Computed values

1. Al2Cd (#164): PET-OMat-S (machine-learned potential) V/N 18.7 A^3/atom
2. ordered Hf0.4Zr0.6O2 (#139), +3% equibiaxial strain in (001): GGA-PBE V/N 11.6 A^3/atom
3. MoSnCaO6 (#149): MACE-MPA-0 (machine-learned potential) V/N 13.9 A^3/atom
4. PtRu5 (P-3m1): GGA-PBEsol V/N 13.6 A^3/atom
5. Ni2HfSi2 (#139): r²SCAN V/N 13.3 A^3/atom
6. Hf3CN2 (#69): GGA-PBE V/N 12.0 A^3/atom
7. PtPd4Ge (#187): MACE-MPA-0 (machine-learned potential) V/N 15.6 A^3/atom
8. Be2Ge (#225): PET-OMAD-S (machine-learned potential) V/N 12.7 A^3/atom
9. Ni3Nb4P8 (#115): PET-OMat-S (machine-learned potential) V/N 14.1 A^3/atom
10. BaLiCl3 (#221): r²SCAN V/N 23.2 A^3/atom
11. rutile WO2 (#136), +1.6% equibiaxial strain in (001): SCAN V/N 11.2 A^3/atom; vs lab value: unstrained WO2 (P21/c): volume = 11.09 Å³/atom (diffraction)
12. Nb2Zr5N7 (#12): r²SCAN V/N 11.7 A^3/atom